Simulation summary

Crystal & Space group & System & Theory & Remark & Result & experiment \\
\hline
polar orthorhombic (Pca21) Hf0.5Zr0.5O2 with Sc on 6.25% of the cation sites and compensating vacancies on 1.56% of the O sites & - & (001) film at -2% biaxial strain, one quasi-random Hf15Zr15Sc2O63 cell & DFT-LDA & not checked against measurements & lattice parameter a 5.083 Å; lattice parameter b 4.896 Å; c-axis length 5.097 Å & - \\
zinc blende Ga0.75Sc0.25N doped with 8.33% La on the cation sites & - & relaxed lattice parameters and positions (zero stress), one Ga32Sc12La4N48 SQS, no configurational averaging & r2SCAN+rVV10 & not checked against measurements & lattice parameter a 4.668 Å & - \\
CaHfO3 in its perovskite form & - & epitaxial (001) film, -2% in-plane biaxial strain, P21/m symmetry, axes a_pc ≤ b_pc & DFT-LDA & not checked against measurements & lattice parameter a 3.859 Å; b 3.859 Å; cell length c 3.995 Å; cell volume per formula unit 59.45 Å3; average cation–anion–cation bond angle between linked octahedra 143.9 deg; maximum lattice angle deviation from 90° 2.0 deg & - \\
HfO2:(Gd,Nb) in the polar Pca2₁ phase, on 6.25% and 6.25% of cation sites respectively & - & relaxed lattice parameters and positions (zero stress), one Hf28Gd2Nb2O64 SQS, no configurational averaging & HSE & not checked against measurements & lattice parameter a 5.260 Å; lattice parameter b 5.052 Å; c-axis length 5.079 Å & - \\
BaAg5 & P6/mmm & - & r²SCAN & - & lattice parameter a 5.859 Å; unit cell dimension c 4.580 Å & a = 5.72 Å (hP6) \\
wurtzite GaN with In on 16.7% of the cation sites & - & (0001) film at -2% biaxial strain, one quasi-random Ga40In8N48 cell & DFT-LDA & not checked against measurements & lattice parameter a 3.146 Å; c-axis length 5.284 Å & - \\
(Zn, Ta)-codoped w-AlN with Zn on 16.7% and Ta on 8.33% of cation sites & - & relaxed lattice parameters and positions (zero stress), one Al36Zn8Ta4N48 SQS, no configurational averaging & GGA-PBEsol & not checked against measurements & lattice parameter a 3.166 Å; c-axis length 5.047 Å & - \\
polar orthorhombic (Pca21) HfO2 with Y on 6.25% of the cation sites and Ta on 6.25% of the cation sites & - & (001) film at +2% biaxial strain, one quasi-random Hf28Y2Ta2O64 cell & DFT-LDA & not checked against measurements & lattice parameter a 5.292 Å; lattice parameter b 5.089 Å; c-axis length 4.944 Å & - \\
Cu3Al & No. 59 & cell chosen so that a < b & GGA-PBEsol & - & lattice parameter a 4.175 Å; b 5.1232 Å; unit cell dimension c 4.4688 Å & - \\
Nb5Pd4As4 & No. 87 & - & r²SCAN & - & lattice parameter a 10.549 Å; unit cell dimension c 3.780 Å & a = 10.446, c = 3.787 Å (diffraction) \\
wurtzite AlN doped with 41.7% Sc on the cation sites & - & (0001) epitaxial film, 0% biaxial strain, alloy modeled by one Al28Sc20N48 SQS & DFT-LDA & not checked against measurements & lattice parameter a 3.302 Å; c-axis length 4.841 Å & - \\
TiB & No. 62 & - & r²SCAN & - & lattice parameter a 6.1024 Å; b 3.0475 Å; unit cell dimension c 4.557 Å & a = 6.14, b = 3.06, c = 4.57 Å (polycrystal, Debye-Scherrer X-ray powder diffraction, on the paper's own axes) \\
layered hexagonal (held flat) AlN with Nd on 16.7% of the cation sites & - & stress-free, one quasi-random Al40Nd8N48 cell & DFT-LDA & not checked against measurements & lattice parameter a 3.414 Å; c-axis length 4.391 Å & - \\
perovskite KNbO3 & - & (001) film at +2% biaxial strain, space group Amm2, pseudocubic axes a ≤ b & r2SCAN+rVV10 & not checked against measurements & lattice parameter a 4.087 Å; b 4.087 Å; cell length c 3.934 Å; cell volume per formula unit 65.72 Å3; average cation–anion–cation bond angle between linked octahedra 170.1 deg & - \\
polar orthorhombic (Pca2_1) HfO2, Zr on 75% of cation sites, dopants filling adjacent cation planes in turn, planes normal to the polar phase's c axis & - & Zr24Hf8O64 cell at its equilibrium lattice parameters & r2SCAN+rVV10 & - & lattice parameter a 5.260 Å; lattice parameter b 5.050 Å; c-axis length 5.073 Å & - \\
ε-Cu3Sn & No. 59 & cell chosen so that a < b & r²SCAN & - & lattice parameter a 4.2833 Å; b 5.4686 Å; unit cell dimension c 4.7876 Å & a = 4.32, b = 5.49, c = 4.74 Å (diffraction, on the paper's own axes) \\